Simulation summary

CsKHfF6 in P3m1; r2SCAN meta-GGA; calculated smallest direct gap: 8.186 eV
ZrNb3Mo2N6 in P3m1, biaxial ε∥ = +1.2%, (0001) plane; PET-OMAD-S (machine-learned potential); energy relative to the unstrained cell: 5.142 meV/atom; mean in-plane stress, positive in tension: 6.297 GPa
CuNi5F12 in Cmmm; r2SCAN meta-GGA; magnetic moment: 0.06 μB per atom
ordered Sn0.5Si0.5O2 in Cmmm; DFT-LDA; volume: 9.7 Å³ per atom
FeCoNi2Si8 in Cm; GGA-PBE; volume: 13.0 Å³ per atom
La5ScO9 in R3; WC; volume: 15.6 Å³ per atom
AgCuS in Cmcm, uniaxial ε_[100] = +2.4%, ε⊥ = 0; MS2; calculated smallest direct gap: 0.586 eV; vs experiment: unstrained AgCuS (room-temperature orthorhombic (beta), Cmc21): band gap = 0.9 eV (optical diffuse reflectance)
YbCrMnBi2 in P3m1, biaxial ε∥ = +1%, (0001) plane; PET-OMat-S (machine-learned potential) (remark: doubtful: it relaxed to a cell whose proportions differ from the given one's by over 8%); energy relative to the unstrained cell: 0.774 meV/atom; mean in-plane stress, positive in tension: 0.477 GPa
A15 V3Si in Pm-3n, -3% biaxial strain in (111), no Poisson relaxation; GGA-PBE; density of states within about 0.2 eV of the Fermi level: 1.405 states/eV per atom; energy relative to the unstrained cell: 33.72 meV/atom; mean in-plane stress, positive in tension: -14.95 GPa
TaW3Mo2 in Cm, -3% [010] uniaxial strain; WC; calculated band gap: 0.00 eV
half-Heusler TaFeSb, biaxial ε∥ = -1%, (001) plane; PET-OMat-S (machine-learned potential); volume: 17.3 Å³ per atom
Hf2SiGeO8 in P2/m; SevenNet-0 (machine-learned potential); shear modulus (Hill average): 114.3 GPa; Young's modulus (Hill average): 293.7 GPa; Poisson's ratio (Hill average): 0.284; longitudinal speed of sound in a polycrystal: 7.092 km/s; transverse speed of sound in a polycrystal: 3.893 km/s; elastic Debye temperature: 585.6 K
ordered GaP0.25As0.75 in I-42m, biaxial ε∥ = -1.5%, (001) plane; GGA-PBE; hole mass (harmonic mean over directions): 0.091 m_e; energy relative to the unstrained cell: 3.959 meV/atom; mean in-plane stress, positive in tension: -1.784 GPa
ordered AlAs0.75Sb0.25 in Pmm2, biaxial ε∥ = -2.4%, (100) plane; GGA-PBEsol; volume: 23.6 Å³ per atom
BiSbSe3, atomically thin sheet; GGA-PBE; ionization energy: 5.69 eV
VFe5Sn2Ge2 in Cm; MACE-MPA-0 (machine-learned potential); lowest optical phonon at the zone centre (negative if imaginary): 70.05 cm⁻¹
Ba2MnNiO6 in P4/mmm; GGA-PBE; magnetic moment: 0.41 μB per atom
Pb3Sn2TiO9 in Pm; SCAN; electron effective mass: 0.45 electron masses
Sc2Sb2Se3Te3 in Cm; PBE+D3(BJ); volume: 27.5 Å³ per atom
Th3Si2 in P4/mbm, biaxial ε∥ = +1%, (100) plane; SevenNet-l3i5 (machine-learned potential); energy relative to the unstrained cell: 2.065 meV/atom; mean in-plane stress, positive in tension: 1.279 GPa
ordered Ta0.5Nb0.5N in P3m1; r²SCAN+rVV10 (remark: doubtful: it includes the strain energy of another functional's geometry); formation energy: -0.99 eV per atom
W2MoO9 in Cmmm, biaxial ε∥ = -4.5%, (001) plane; GGA-PBEsol; volume: 13.8 Å³ per atom
Fe3SSe2 in P-6m2; DFT-LDA; density of states within about 0.4 eV of the Fermi level: 1.188 states/eV per atom; spin polarisation near the Fermi level: -44.92 %; largest spin moment on one atom: 2.644 μB
SrPbCl4 in R-3m, uniaxial ε_[11-20] = +4.5%, ε⊥ = 0; GGA-PBE (remark: without LO-TO splitting); highest zone-center phonon: 167 cm⁻¹
Ba2SrTi3O9 in Cm; GGA-PBE; electron effective mass: 1.21 electron masses
ordered Sn0.5Ge0.5 in C2/m, biaxial ε∥ = +4.5%, (010) plane; PET-OMat-S (machine-learned potential); volume: 24.1 Å³ per atom
Na2ThF6 in P-62m; r2SCAN meta-GGA (remark: without LO-TO splitting); highest zone-center phonon: 461 cm⁻¹
BiSbSe2Te, atomically thin sheet, biaxial strain ε∥ = -2%; r2SCAN meta-GGA (remark: without LO-TO splitting); highest zone-center phonon: 198 cm⁻¹
Ti2MoCu3 in P3m1, at 15 GPa; GGA-PBEsol; volume: 12.6 Å³ per atom
ZrN in P6_3/mmc; PET-OMat-S (machine-learned potential); volume: 12.1 Å³ per atom; vs experiment: ZrN (Fm-3m): volume = 11.99 Å³/atom (diffraction)
K4ZnBiAs in R3m, biaxial ε∥ = +0.5%, (10-10) plane; PET-OMAD-S (machine-learned potential); volume: 39.7 Å³ per atom
La2O3 in P6/mmm, relaxed from P-62m; HSE06@PBE; calculated band gap: 3.09 eV; vs experiment: La2O3 (P-3m1): band gap = 5.4 eV